When cubic potassium ruthenium oxide KRuO$_{3}$ in No. 221 is calculated with DFT-PBEsol, the volume is 11.5 Å³/atom.
We ran DFT-r2SCAN on trigonal GaAl$_{2}$Bi$_{3}$ intermetallic in No. 156 and found that its volume is 32.2 Å³/atom.
When orthorhombic Ag$_{2}$CdGeSeTe$_{3}$ in No. 40 is calculated with PET-OMat-S (machine-learned potential), the volume is 31.7 Å³/atom.
In experiments on NiSi2 (Fm-3m), the volume is 13.17 Å³/atom (diffraction). We ran DFT-PBEsol on NiSi2 in C2/m and found that its volume is 12.9 Å³/atom.
When monoclinic Ga$_{3}$BNAs$_{3}$ in No. 8 is calculated with DFT-r2SCAN, the volume is 17.6 Å³/atom.
Experiment gives SbI3Cl8 (P-1) a volume of 31.29 Å³/atom (diffraction). When SbI3Cl8 in P-1 is calculated with PET-OMat-S+D3(BJ) (machine-learned potential), the volume is 31.7 Å³/atom.
When orthorhombic Cd$_{7}$HgSeTe$_{7}$ in No. 25 is calculated with DFT-PBEsol, the volume is 33.6 Å³/atom.
When tetragonal MoCo$_{4}$Al$_{5}$ intermetallic in No. 123 (biaxially strained by -3% in the (100) plane) is calculated with DFT-PBEsol, the volume is 11.7 Å³/atom.
We ran PET-OMat-S (machine-learned potential) on tetragonal LaMnIn$_{5}$ intermetallic in No. 123 (biaxially strained by +0.5% in the (100) plane) and found that its volume is 25.6 Å³/atom.
When monoclinic iron cobalt germanide FeCo$_{2}$Ge$_{4}$ in No. 12 (biaxially strained by +0.8% in the (001) plane) is calculated with MACE-MPA-0 (machine-learned potential), the volume is 15.0 Å³/atom.
Experiment gives C5H5BrNO4Re (P-1) at ambient pressure a volume of 12.58 Å³/atom (293 K, diffraction). We ran rVV10 on triclinic C$_{5}$H$_{5}$BrNO$_{4}$Re in No. 2 (2 GPa) and found that its volume is 11.2 Å³/atom.
We ran rev-vdW-DF2 on monoclinic Pb$_{3}$Sb$_{2}$O$_{8}$ in No. 12 (biaxially strained by -1.5% in the (001) plane) and found that its volume is 16.1 Å³/atom.
When rhombohedral CdFeC$_{2}$O$_{6}$ in No. 148 (AFM, alternating (0001) planes) is calculated with DFT-r2SCAN, the volume is 10.5 Å³/atom.
As measured, C17H15NO4 (P1) at ambient pressure has a volume of 10.02 Å³/atom (293 K, diffraction). We ran r2SCAN+D3(BJ) on triclinic C$_{17}$H$_{15}$NO$_{4}$ in No. 1 (6 GPa) (remark: doubtful: the cell isn't fully relaxed) and found that its volume is 7.5 Å³/atom.
We ran PET-OMAD-S+D3(BJ) (machine-learned potential) on monoclinic C$_{5}$H$_{5}$FIN in No. 11 (1.5 GPa) and found that its volume is 11.3 Å³/atom.
We ran DFT-r2SCAN on orthorhombic Nb$_{2}$WCo$_{4}$Pt intermetallic in No. 47 and found that its volume is 13.2 Å³/atom.